crystal	symmetry	case	theory	remark	result	observed
tetragonal SnO	-	-	r²SCAN+D3(BJ)	-	volume 17.2 Å³ per atom	volume 17.46 Å³/atom (diffraction)
C54-TiSi$_{2}$	-	(010)-oriented surface, 10.2 Å film	PBEsol	-	surface energy 2.19 J/m²	-
CoNiGeSi	Pmn21	(010) surface, 10.5 Å film	PBE	-	density of states within about 0.2 eV of the Fermi level 0.677 states/eV per atom	-
Sb$_{2}$Te$_{3}$	Immm	-	r²SCAN+rVV10	-	density of states within about 0.4 eV of the Fermi level 0.595 states/eV per atom	-
MgZn$_{2}$O$_{3}$	R3	neutral V$_{O}$ center (site 1 of 4), 24-atom cell, from the pure elements	PBE	doubtful: it includes the strain energy of another functional's geometry	formation energy 4.03 eV	-
ω-Ti	-	(0001)-oriented surface, 12.1 Å film	r2SCAN	-	density of states within about 0.2 eV of the Fermi level 0.832 states/eV per atom	-
ZnSnO$_{3}$	C2/m	(001)-oriented surface, 18.0 Å film	PBE	-	electron affinity 6.39 eV	-
SnSi$_{5}$Ge$_{6}$	P3m1	In$_{Sn}$ center, 1 in 4	LDA	doubtful: it includes the strain energy of another functional's geometry	substitution energy 0.05 eV	-
ZnPTe3	C2/m	sheet, 2 layers	optB88-vdW	-	electron affinity 4.70 eV	-
stishovite (SiO$_{2}$)	P4$_{2}$/mnm	(001)-oriented surface, 6.7 Å film	r²SCAN+rVV10	doubtful: it includes the strain energy of another functional's geometry	surface energy 3.34 J/m²	SiO2 (amorphous): mean surface energy 0.259 J/m² (296 K, heat of solution)
SrInCdSb2	P3m1	-	MACE-MPA-0 (machine-learned potential)	-	volume 33.0 Å³ per atom	-
Mo$_{3}$Se$_{5}$S	-	ultrathin sheet	WC	doubtful	ionization energy 5.60 eV	-
TiTaVN$_{3}$	C2	-	PBEsol	-	calculated band gap 0.00 eV	-
6R-CaSi$_{2}$	-	(11$\bar{2}$0)-oriented surface, 3.9 Å film	PBEsol	-	density of states within about 0.2 eV of the Fermi level 0.471 states/eV per atom	-
YSc$_{2}$Al$_{3}$N$_{6}$	P2/m	-	HSE06	-	calculated band gap 1.86 eV	-
CuAl$_{3}$	C2/m	neutral V$_{Cu}$ center, 48-atom cell	PBEsol	-	density of states within about 0.4 eV of the Fermi level 0.346 states/eV per atom	-